crystal & symmetry & case & experimental value & theory & remark & V/N [A^3/atom] \\
\hline
trigonal Zr$_2$PdMn$_3$Al$_2$ intermetallic & P3m1, No. 156 & biaxially strained by -1.6% in the (10$\bar{1}$0) plane & - & SevenNet-0 (machine-learned potential) & - & 15.6 \\
hexagonal Sr$_2$PtCu intermetallic & P6$_3$/mmc, No. 194 & biaxially strained by -1.5% in the (0001) plane & - & HSE06 & - & 32.1 \\
Co3AlCu2 & Amm2 & - & - & MACE-MPA-0 (machine-learned potential) & - & 11.6 \\
cubic PuOs$_2$ intermetallic & Fd$\bar{3}$m, No. 227 & - & volume = 17.79 Å³/atom (diffraction) & PBEsol & - & 17.4 \\
wurtzite-stannite Cu$_2$ZnSnS$_4$ & - & biaxially strained by +1.2% in the (010) plane & unstrained Cu2ZnSnS4 (I-4): volume = 20.02 Å³/atom (293 K, diffraction) & PBEsol & - & 19.7 \\
hexagonal niobium iron antimonide Nb$_6$FeSb$_2$ & P$\bar{6}$2m, No. 189 & - & - & r2SCAN-L & - & 18.2 \\
tetragonal U$_2$O$_2$Te & I4/mmm, No. 139 & - & - & r2SCAN & - & 20.2 \\
hexagonal Nb$_4$Zn$_3$ intermetallic & P6/mmm, No. 191 & - & - & LDA & - & 15.3 \\
orthorhombic La$_3$Rh$_4$Sn$_4$ intermetallic & Immm, No. 71 & - & - & r2SCAN & - & 23.9 \\
orthorhombic Os$_2$Fe$_4$GaSn intermetallic & Amm2, No. 38 & biaxially strained by -1.2% in the (010) plane & - & MACE-MPA-0 (machine-learned potential) & - & 13.6 \\
Hg3MgS4 & Amm2 & - & - & LDA & - & 24.0 \\
rhombohedral nickel cadmium fluoride NiCdF$_6$ & R$\bar{3}$, No. 148 & -2% [0001] uniaxial strain & - & r2SCAN & - & 12.2 \\
monoclinic C$_{28}$H$_{22}$O$_2$S$_4$ & P2$_1$/c, No. 14 & P = 2 GPa & C28H22O2S4 (P21/c) at ambient pressure: volume = 10.96 Å³/atom (173 K, diffraction) & rVV10 & - & 9.5 \\
rhombohedral P & R$\bar{3}$m, No. 166 & - & P (Cmce): volume = 19.03 Å³/atom (293 K, diffraction) & r2SCAN+D3(BJ) & - & 25.5 \\
cubic CsPCl$_6$ & F$\bar{4}$3m, No. 216 & - & - & HSE06 & - & 35.6 \\
HfPdAg & I4mm & - & - & rMS-RPBEl & - & 17.5 \\
Zr3TaC2 & P-3m1 & - & - & OFR2 & - & 16.1 \\
Cu2SiTe3 & Cm & Imm2 order & - & r2SCAN & - & 26.0 \\
orthorhombic ScTiNi intermetallic & Pnma, No. 62 & - & - & r2SCAN & - & 16.7 \\
orthorhombic ordered Ta$_{0.5}$Nb$_{0.5}$N & Imm2, No. 44 & - & - & PBEsol & - & 10.7 \\
orthorhombic Zr$_3$Co$_3$Zn$_2$Hg intermetallic & Amm2, No. 38 & biaxially strained by -4.5% in the (001) plane & - & r2SCAN & doubtful & 15.5 \\
rhombohedral strontium telluride Sr$_4$Te$_3$ & R$\bar{3}$m, No. 166 & - & - & r2SCAN & - & 41.5 \\
triclinic C$_{10}$H$_{14}$MgN$_4$O$_8$ & P$\bar{1}$, No. 2 & biaxially strained by +1.5% in the (001) plane & unstrained C10H14MgN4O8 (P-1): volume = 9.69 Å³/atom (293 K, diffraction) & SevenNet-l3i5+D3(BJ) (machine-learned potential) & - & 9.3 \\
cubic TiAl$_7$ intermetallic & Fm$\bar{3}$m, No. 225 & - & - & OFR2 & - & 15.8 \\